| compound | space group | case | theory | atomic volume [Å3/atom] | expt. |
|---|---|---|---|---|---|
| LaTaO4 | P4/nbm | - | MACE-MPA-0+D3(BJ) (machine-learned potential) | 13.8 | LaTaO4 (Cmc21): volume 13.61 Å³/atom (diffraction) |
| Au10SnGe | P-1 | - | HSE06 | 18.1 | - |
| orthorhombic SrCaAu2Zn | Imm2, orthorhombic | +1% strain applied along the [001] axis | PBEsol | 23.9 | - |
| hexagonal NbAu2 | P6/mmm, hexagonal | - | HSE06 | 17.1 | volume 16.89 Å³/atom (diffraction) |